First-principles data

Ga2Ba6O (space group P21/c, No. 14) by r2SCAN meta-GGA (remark: the magnetic order is undecided) => magnetic moment 0.13 μ_B/atom
Rb2TeO3 (space group C2/m, No. 12) by r2SCAN meta-GGA => formation energy from the elements -1.60 eV/atom
Ca2Ba2P2O (space group I4/mmm, No. 139) by r2SCAN+rVV10 => cell volume per atom 25.4 A^3/atom
Li2CsBS3 (space group Pnma, No. 62) by r2SCAN meta-GGA => cell volume per atom 23.1 A^3/atom; vs lab value: volume = 23.10 Å³/atom (diffraction)
TiFe3Bi3SrO12 (space group R3, No. 146) by r2SCAN+U, quasi-harmonic to first order => mean linear thermal expansivity α (r2SCAN+U, T = 300 K) 8.3 ppm/K, average linear CTE (300–1000 K, r2SCAN+U) 9.2 ppm/K, r2SCAN+U Grüneisen parameter γ at 300 K 1.00, isochoric thermal pressure coefficient γV at 300 K from r2SCAN with a Hubbard U correction 2.71 MPa/K
PtNiF6 (space group R-3, No. 148) by harmonic phonons (r2SCAN, with PBEsol+U's Born charges) => frequency of the lowest-lying optic mode at the Brillouin-zone centre (r²SCAN, imaginary taken as negative) 159 cm-1, r2SCAN frequency of the highest-lying Γ phonon before the LO-TO correction 587 cm-1, softest cell-doubling zone-boundary phonon in r2SCAN (imaginary frequencies given as negative) 75 cm-1, frequency of the most unstable phonon mode from r2SCAN (negative, or 0 if all modes are stable) 0 cm-1, phonon cutoff frequency from r2SCAN 637 cm-1, average phonon frequency (r2SCAN) 313 cm-1
CdAu3 (space group Pm-3m, No. 221), (221) face by r2SCAN meta-GGA (remark: perhaps lowered by a distortion) => surface energy γ 0.84 J m-2
VCs2F6 (space group Cmcm, No. 63) by r2SCAN+U (remark: the magnetic order is undecided) => magnetic moment 0.11 μ_B/atom
RuNiF6 (space group R-3, No. 148) by r2SCAN+U+rVV10 => magnetic moment 0.00 μ_B/atom
CrMgB4 (space group Pbam, No. 55), no spin by r2SCAN meta-GGA => cell volume per atom 8.7 A^3/atom
SnInBr3 (space group R3c, No. 161) by HSE06 hybrid DFT => minimum vertical separation between the two lowest conduction bands near the CBM (HSE06, up to 5 eV) 0.27 eV
SiAs2Te4 (space group R-3m, No. 166) by HSE06+D3 => cell volume per atom 25.2 A^3/atom
In3AgZr4 (space group I4/mmm, No. 139), (100) face by r2SCAN meta-GGA => WF 3.89 eV
Ag2GeSeS2 (space group Cc, No. 9) by r2SCAN meta-GGA => cell volume per atom 23.1 A^3/atom
Sc3P2Te (space group P63/mmc) by r2SCAN meta-GGA => plasma energy ħω_p (r2SCAN) 3.02 eV, ρ(300 K) for 8 nm × 8 nm wire from r2SCAN 26.7 uOhm cm, phonon-limited resistivity at 77 K from the Ziman formula (r2SCAN) 1.74 uOhm cm, Drude relaxation time at 300 K (r2SCAN) 28.8 fs, temperature coefficient of the phonon-limited resistivity at 300 K 0.399 % per K, ρ_max/ρ_min over crystal directions in r2SCAN 51.96
Ho2CCl2 (space group R-3m) by HSE06+D3 (remark: 4f levels left out) => calculated minimum direct band gap 1.63 eV, calculated Eg (with SOC) 1.57 eV
Ni3Pa (space group P63/mmc, No. 194) by r2SCAN meta-GGA => density 11.92 g/cm³, formation energy ΔEcp relative to the most competing phases 25 meV per atom, cohesive energy of the solid 5.45 eV/atom, DOS at the Fermi level 0.39 per eV per atom
Ba4SI3 (space group R-3m) by G0W0 from r2SCAN => band narrowing at EF from r2SCAN to G0W0 2 %, width of the occupied bands in r²SCAN-based single-shot GW 1.07 eV, Fermi-level renormalisation factor Z from single-shot GW on r²SCAN 0.66
Na6OTe2 (space group P-3m1, No. 164) by DD-r2SCANH with spin-orbit coupling => calculated energy band gap 3.07 eV
Ag2B2SeS3 (space group C2, No. 5), (001) face by r2SCAN meta-GGA => surface energy γ 0.30 J m-2
CrMgNa2F7 (space group Imma, No. 74) by r2SCAN meta-GGA => density 3.16 g/cm³, formation energy ΔEcp relative to the most competing phases -2 meV per atom, cohesive energy of the solid 4.53 eV/atom
PdGeSe (space group P213) by DFT-LDA => cell volume per atom 17.8 A^3/atom
NaGe2N3 (space group Cmc21, No. 36) by r2SCAN meta-GGA => density 4.78 g/cm³, formation energy ΔEcp relative to the most competing phases -124 meV per atom, cohesive energy of the solid 4.21 eV/atom
Sr2Pd3Bi4 (space group I4/mmm) by r2SCAN meta-GGA => cell volume per atom 26.9 A^3/atom